First-principles data

LiGaS2 (lithium gallium sulfide) (I-42d, no. 122); HSE06 hybrid DFT; calculated lowest direct band-gap energy E_dir: 4.257 eV [experimental value: LiGaS2 (Pna21): band gap = 4.15 eV]
I8BrCl3 (P1, no. 1); HSE06+D3(BJ); polycrystalline shear modulus in the Voigt-Reuss-Hill approximation: 4.27 GPa; VRH-averaged elastic modulus E: 11.10 GPa; ω_max(Γ) of the simulation cell: 341.9 cm-1; alloy formation enthalpy from the P1 parent compounds I2Br and I2Cl: 4.065 meV/atom; VRH Poisson's ratio: 0.300
MoZnInF6 (P312); PET-OMat-S (machine-learned potential); polycrystalline shear modulus in the Voigt-Reuss-Hill approximation: 10.04 GPa; VRH-averaged elastic modulus E: 27.29 GPa; stiffness matrix element C11: 64.56 GPa; stiffness matrix element C12: 38.67 GPa; stiffness matrix element C13: 21.83 GPa; stiffness matrix element C33: 30.38 GPa
Cr2MoFe (R-3m, no. 166); GGA-PBEsol; stiffness matrix element C33: 417.5 GPa; stiffness matrix element C44: 106.0 GPa; largest atomic spin magnetic moment: 1.842 μ_B; VRH Poisson's ratio: 0.303; aggregate compressional wave velocity V_P: 6.793 km s⁻¹; polycrystalline shear wave velocity: 3.608 km s⁻¹
PbS2 (lead(IV) sulfide) (Pnnm, no. 58); DFT-LDA; cell volume per atom: 26 Å3/atom
Sc2C (discandium carbide) (R-3m, no. 166); r2SCAN meta-GGA; bulk modulus: 87 GPa
InTe (P-3m1); HSE06+D3; cell volume per atom: 36 Å3/atom [experimental value: InTe (Fm-3m): volume = 29.22 Å³/atom (diffraction)]
Te (P3121); r2SCAN meta-GGA; bulk modulus: 16 GPa [experimental value: bulk modulus = 23 GPa (298 K)]
Hf3Pd3Cu2AuIn3 (Imm2, no. 44); HSE06 hybrid DFT; calculated electronic band gap: 0.0 eV
Ti2CN (Pnnm, no. 58); r2SCAN+SOC; N(E) within ~0.2 eV of E_F: 0.393 states/eV per atom
ordered AlP0.25As0.75 (P-4m2, no. 115); r2SCAN meta-GGA; calculated electronic band gap: 1.7 eV
ZrAuCd2 (P4/mmm, no. 123), in the unit cell of ZrAuIn2; GGA-PBEsol; N(E) within ~0.2 eV of E_F: 0.957 states/eV per atom; Fermi-surface average of v_F: 4.015 10⁵ m/s
InGaAl2N4 (C2/m), at 2.5 GPa; DD-RSH-CAM; calculated lowest direct band-gap energy E_dir: 3.979 eV
HfCuIn (P6_3mc, no. 186); GGA-PBEsol; cell volume per atom: 18 Å3/atom
Ga4N2PAs (R3m, no. 160), in the unit cell of Al4N2PAs; r2SCAN meta-GGA (remark: without LO-TO splitting); maximum zone-center phonon frequency (no LO-TO splitting): 649 cm-1
Ba2SrBi2 (P-3m1, no. 164); PET-OMat-S+D3(BJ) (machine-learned potential) (remark: without LO-TO splitting); maximum zone-center phonon frequency (no LO-TO splitting): 101 cm-1
ordered Cd0.25Zn0.75Te (Pm, no. 6); r2SCAN meta-GGA; mean bond length between the Cd site and its 4 nearest neighbours: 2.802 Å
CrMo4 (R-3m); PET-OMat-S (machine-learned potential); polycrystalline shear modulus in the Voigt-Reuss-Hill approximation: 104.9 GPa; VRH-averaged elastic modulus E: 274.7 GPa; stiffness matrix element C11: 373.7 GPa; stiffness matrix element C12: 165.1 GPa; stiffness matrix element C13: 179.7 GPa; stiffness matrix element C33: 360.3 GPa
H4GeNCl3 (R3, no. 146), at p = 1 GPa; HSE06+D3; cell volume per atom: 17 Å3/atom
Cd3S2Se (Immm, no. 71), at p = 0.5 GPa; DFT-LDA; N(E) within ~0.2 eV of E_F: 0.200 states/eV per atom
Cu5Al (Cmmm, no. 65), in the unit cell of Ni5Al; GGA-PBEsol (remark: without LO-TO splitting); maximum zone-center phonon frequency (no LO-TO splitting): 359 cm-1
Al2Se5 (I4/m, no. 87), uniaxially strained by +1% along [100]; r2SCAN meta-GGA (remark: without LO-TO splitting); maximum zone-center phonon frequency (no LO-TO splitting): 416 cm-1
Li2TaNbO6 (Amm2, no. 38), biaxially strained by +0.5% in the (001) plane; revPBE0+SOC; calculated lowest direct band-gap energy E_dir: 5.907 eV
Cs3KH4O4 (P1, no. 1); GGA-PBEsol; polycrystalline shear wave velocity: 1.626 km s⁻¹; θ_D from the mean sound velocity: 211.6 K
HfTe (P-6m2, no. 187); r2SCAN meta-GGA; unit-cell parameter a: 3.750 Å; c: 3.850 Å; density: 10.84 g cm⁻³; mean distance to the closest neighbouring atom: 2.897 Å; closest interatomic contact involving hafnium: 2.897 Å
Ga4Al2N4SbP (Cm, no. 8); GGA-PBEsol; N(E) within ~0.4 eV of E_F: 0.145 states/eV per atom
BaPbF4 (P4/mmm, no. 123); PBEsol+D3; calculated lowest direct band-gap energy E_dir: 4.800 eV
ordered PbS0.8Se0.2 (I4/mmm, no. 139); HISS; calculated electronic band gap: 0.9 eV
TaOBr2I (C2/m, no. 12); GGA-PBEsol (remark: doubtful); m_e*: 2.91 m0
Rh2PdZn3 (P4/mmm, no. 123), biaxially strained by -0.5% in the (100) plane; GGA-PBEsol (remark: without LO-TO splitting); maximum zone-center phonon frequency (no LO-TO splitting): 233 cm-1
Cs4Au4Se2TeS (Imm2, no. 44), in the unit cell of Rb4Au4Se2TeS; HISS; calculated electronic band gap: 2.7 eV
HgCdSTe (R3m); PET-OMAD-S (machine-learned potential); cell volume per atom: 30 Å3/atom